Computed values

HLE17 gives pseudobrookite magnesium dititanate (on the r2SCAN structure) a theoretical minimum direct band gap of 3.00 eV. As measured, it has a band gap of 3.6 eV (298 K). revPBE gives antifluorite dimagnesium plumbide a C33 of 56.8 GPa, a C44 of 24.8 GPa and a C66 of 24.8 GPa. Measurements on it find a C44 of 30.9 GPa. B3LYP predicts that gallium(III) bromide (P21/c) (remark: it relaxed far from the starting structure) has a length of lattice vector a of 13.186 Å, a b lattice parameter of 9.596 Å, a unit-cell edge length c of 17.904 Å and an angle β between lattice vectors a and c of 110.50 deg. r²SCANh predicts that zircon-type ytterbium vanadate has a theoretical minimum direct band gap of 3.17 eV. Experimentally, it has a band gap of 3.79 eV (optical absorption). r²SCAN predicts that rocksalt rubidium bromide (Fm-3m) (on the r2SCAN+D4 structure) has an electronic contribution to the dielectric constant of 2.42. Measurements on it find an electronic permittivity of 2.33 (rock-salt, square of optical refractive index). r²SCANh gives zinc-blende GaP (F-43m) a theoretical minimum direct band gap of 2.92 eV. In the lab, it shows a smallest direct gap of 2.78 eV (zincblende, 300 K, at zone centre). B3LYP predicts that Rb4Ge(P2S6)2 (C2/c) has a theoretical Eg of 3.60 eV. As measured, Rb4Ge(P2S6)2 (monoclinic) has a band gap of 3.0 eV. r²SCAN with spin-orbit coupling gives bismuth tetrathiophosphate (Ibca) (on the r2SCAN+rVV10 structure) a theoretical Eg of 1.41 eV. vdW-DF3-opt2 gives CsLaP4O12 (P21) a heat of formation of -2.58 eV atom⁻¹. PBEsol gives TlTaS3 (Pnma) a heat of formation of -0.81 eV atom⁻¹. PBE gives EuIG garnet a spin magnetic moment of Eu of 6.13 μ_B and a spin magnetic moment of Fe of 3.26 μ_B. HSE06 gives 2H-WSe2 (P63/mmc) (remark: without LO-TO splitting) a highest-frequency Γ mode without LO–TO splitting of 319 1/cm. Measurements on it find a highest zone-centre phonon of 310 cm⁻¹ (resonant Raman scattering). HSE06+D3 gives CdCl2-type cobalt dichloride (R-3m) (remark: D3 may have made this false) a heat of formation of -1.34 eV atom⁻¹. Experimentally, it has a formation enthalpy of -313 kJ/mol (CdCl2 type). HSEsol predicts that chalcopyrite AgFeSe2 (I-42d) has a cell volume per atom of 23.6 A^3/atom. AM05 gives filled skutterudite CeFe4P12 (Im-3) a heat of formation of -0.79 eV atom⁻¹. r²SCAN gives Ru2MnGe (Fm-3m) a cell volume per atom of 13.4 A^3/atom. vdW-DF3-opt2 predicts that delta′-LiAl3 (Pm-3m) has a bulk modulus B of 64 GPa. r²SCAN0 gives chalcopyrite ZnGeP2 (I-42d) a C33 of 143 GPa, a C44 of 74.2 GPa and a C66 of 72.3 GPa. r²SCAN predicts that orthorhombic iron diselenide has an E_coh of 3.54 eV atom⁻¹. optB86b-vdW gives YAlO3 (Pnma) a C33 of 374 GPa, a C44 of 139 GPa and a C66 of 160 GPa. BEEF-vdW predicts that MnV2O4 (Fd-3m) has a length of lattice vector a of 8.546 Å. Measurements on it find a = 8.522 Å (cubic spinel, 298 K). r²SCANh predicts that TlAsSe2 (P21/c) has a theoretical minimum direct band gap of 1.75 eV. vdW-DF-cx gives CsCuS6 (P-1) a length of lattice vector a of 7.007 Å, a b lattice parameter of 10.636 Å, a unit-cell edge length c of 11.097 Å, an α of 74.65 deg, an angle β between lattice vectors a and c of 87.01 deg and a lattice angle γ of 78.46 deg. PBE0 predicts that defect chalcopyrite zinc selenogallate (I-4) has a theoretical minimum direct band gap of 3.13 eV. Measurements on it find a band gap of 2.2 eV (defect chalcopyrite, 298 K, approximate).